PET-MAD-S 1.6 (machine-learned potential) predicts that Sn [Ia-3] (+2% uniaxial strain along [001], other dimensions held) has an energy relative to the unstrained cell of 2.685 meV/atom and a uniaxial stress, positive in tension of 1.317 GPa. DFT (PBE) predicts that AlInPAs [No. 25] (at 1 GPa) (remark: without LO-TO splitting) has a highest zone-center phonon frequency of 393 cm⁻¹. HSEsol gives SrSc2HfO6 [Imm2] (+1.5% biaxial strain in the (001) plane) a computed smallest direct gap of 5.511 eV. PET-OMat-S (machine-learned potential) predicts that InNiAgPd [No. 156] has a shear modulus (Hill average) of 25.99 GPa, a Young's modulus (Hill average) of 71.92 GPa, an elastic constant C11 of 112.5 GPa, an elastic constant C12 of 85.18 GPa, an elastic constant C13 of 93.80 GPa and an elastic constant C33 of 192.7 GPa. Experimentally, Ge (Fd-3m) has a volume of 22.64 Å³/atom (298 K, diffraction). GFN1-xTB (tight binding) predicts that hexagonal-diamond Ge has a volume of 24.3 Å³ per atom. DFT (PBEsol) predicts that a freestanding sheet of HfS2 (on the lattice of PtS2) (remark: without LO-TO splitting) has a highest zone-center phonon frequency of 335 cm⁻¹. GFN1-xTB (tight binding) predicts that Ga2Al3P4As [No. 160] has a volume of 21.9 Å³ per atom. mBJ gives SnHfSr2O6 [No. 87] a computed band gap of 5.86 eV. MACE-MPA-0 (machine-learned potential) gives AlCoTi2 [No. 123] a lowest optical phonon at the zone centre (negative if imaginary) of 74.37 cm⁻¹. LAK predicts that FeB-type ZrSi has a density of states within about 0.2 eV of the Fermi level of 0.229 states/eV per atom. PET-MAD-S 1.6 (machine-learned potential) gives AlGaInSb3 [No. 156] a bulk modulus of 46 GPa. DFT (PBEsol) gives Mo3VC2 [No. 7] (+1% biaxial strain in the (001) plane) a volume of 12.0 Å³ per atom. PET-OMat-S (machine-learned potential) predicts that CrMoSb4 [No. 3] (-3% biaxial strain in the (010) plane) has a volume of 22.8 Å³ per atom. DFT (PBE) gives BaZrFe4P4 [C2/m] (+1.6% biaxial strain in the (100) plane) a volume of 15.0 Å³ per atom. rev-vdW-DF2 predicts that RuO4 [C2/c] (at 2 GPa) has a mean electron effective mass of 2.58 electron masses. PET-OMAD-S (machine-learned potential) gives MoHfCN [No. 156] a volume of 10.7 Å³ per atom. PET-OMAD-S (machine-learned potential) gives Ga3AsSb2 [Imm2] (+1% uniaxial strain along [010]) an energy relative to the unstrained cell of 0.683 meV/atom and a uniaxial stress, positive in tension of 0.815 GPa. PET-OMat-S (machine-learned potential) predicts that Al4Co2RhRu [No. 25] has a volume of 12.6 Å³ per atom. AM05 gives HfAl2SnO6 [No. 123] (at 4 GPa) a volume of 9.8 Å³ per atom. When Ga2HgSe4 (I-4) is measured, the band gap is 1.95 eV (300 K, unpolarized, optical absorption). HSE06@PBE gives defect chalcopyrite Ga2HgSe4 a computed band gap of 1.79 eV. HSE06@PBE gives Ge3SiO8 [No. 65] (+1% biaxial strain in the (001) plane) a computed smallest direct gap of 4.162 eV. rSCAN gives SnGeSi14 [No. 115] (remark: doubtful: it includes the strain energy of another functional's geometry) a formation energy of 0.05 eV per atom. DFT (PBE) predicts that NaGe3P3 [No. 26] (-3% biaxial strain in the (001) plane) has a longest distance from P to its first shell of neighbours of 2.398 Å and a strain normal to the (001) plane of 2.771 %. MACE-MPA-0 (machine-learned potential) predicts that B2 ZnMn [No. 221] (+1.6% biaxial strain in the (001) plane) has a highest zone-centre vibration of the computed cell of 221.8 cm⁻¹, an energy relative to the unstrained cell of 0.481 meV/atom and a mean in-plane stress, positive in tension of 0.467 GPa. Experiment gives unstrained NaI (Fm-3m) a band gap of 5.9 eV (at an uncertain temperature). HSEsol gives rock-salt NaI (-4.5% uniaxial strain along [111], other dimensions held) a computed band gap of 4.62 eV. In experiments on Ta5B6 (Cmmm), the volume is 10.61 Å³/atom (diffraction). DFT (PBEsol) predicts that Ta5B6 [No. 65] has a volume of 10.5 Å³ per atom. In experiments on Ni3P2O8 (P21/c), the volume is 10.65 Å³/atom (diffraction). SevenNet-l3i5 (machine-learned potential) predicts that sarcopside-type Ni3P2O8 [No. 14] has a volume of 11.0 Å³ per atom. DFT-LDA gives TaRuBa2O6 [No. 123] a density of states within about 0.2 eV of the Fermi level of 0.391 states/eV per atom, a spin polarisation near the Fermi level of -5.91 % and a largest spin moment on one atom of 0.394 μB. Experiment gives CrTe2 (P-3m1) a saturation moment per atom of 0.5667 μB. revPBE predicts that CrTe2 [No. 205] (spins ferromagnetic) has a net magnetic moment of 0.77 μB per atom. PET-OMAD-S (machine-learned potential) predicts that AlGa2In2N5 [No. 21] has a shear modulus (Hill average) of 74.55 GPa, a Young's modulus (Hill average) of 193.7 GPa, a highest zone-centre vibration of the computed cell of 699.5 cm⁻¹, an energy relative to the Imm2 order of -0.957 meV/atom, a Poisson's ratio (Hill average) of 0.299 and a Vickers hardness (empirical estimate) of 11.26 GPa. LAK gives InPd2Ni2Au2Ge [No. 156] (at 1.5 GPa) (remark: doubtful) a density of states within about 0.4 eV of the Fermi level of 0.681 states/eV per atom. PET-OMAD-S (machine-learned potential) predicts that CrWO6 [No. 103] has a highest zone-centre vibration of the computed cell of 1077 cm⁻¹.